Computed values

Formula & Symmetry & System & Theory & Theoretical VBM–CBM gap [eV] & experiment \\
\hline
YScAlN$_3$ & P3m1, trigonal & - & SCAN0 & 2.32 & - \\
MgSc$_2$SnN$_4$ & I-42m, tetragonal & - & HSE12s & 3.39 & - \\
Ga$_3$InAs$_2$Sb$_2$ & Pmm2, orthorhombic & - & HSE & 0.37 & - \\
In$_2$Al$_4$P$_3$Sb$_3$ & P3m1, trigonal & using the In$_2$Ga$_4$P$_3$Sb$_3$ cell parameters & HSE & 1.08 & - \\
CsAuO$_2$ & C2/m, monoclinic & - & r2SCAN0 & 3.73 & - \\
HfTiO$_4$ & Pmn2$_1$, orthorhombic & using the HfZrO$_4$ cell parameters & r²SCAN & 1.63 & HfTiO4 (orthorhombic, Pbcn): optical gap 3.42 eV (film, annealed, indirect allowed transition, XPS Hf:Ti 0.38:0.62, optical absorption) \\
RbH2I & Pmmn & on the lattice of CsH2I & HISS & 5.61 & - \\
Cu$_2$CdSiS$_3$Se & Cm, monoclinic & - & GGA-PBEsol & 0.88 & - \\
ZrTiTe$_4$ & C2/m, monoclinic & 3 GPa & HSE06+D3(BJ) & 0.00 & - \\
NaSbS$_2$ & R3m, rhombohedral & - & vdW-DF-cx & 0.73 & NaSbS2 (monoclinic, C2/c): band gap 1.73 eV (powder, 300 K, UV-Vis diffuse reflectance) \\
BAl$_4$As$_4$Sb & I-4m2, tetragonal & - & HISS & 1.27 & - \\
N & P-1, triclinic & - & HSE06+D3 & 9.09 & N2 (Pa-3): optical gap 8.5 eV (film, 6 K, VUV absorption) \\
MgSnN$_2$ & P3m1, trigonal & - & HSE & 0.74 & MgSnN2 (alloy, Fm-3m): band gap 2.3 eV \\
BaRuRhP2 & I-4m2 & - & HSE & 0.00 & - \\
In$_3$AlP$_2$ & Ibam, orthorhombic & using the Na$_3$AlP$_2$ cell parameters & GGA-PBEsol & 0.00 & - \\
ZrAuIn & F-43m, cubic & using the TiAuIn cell parameters & evGW0@r2SCAN & 0.74 & - \\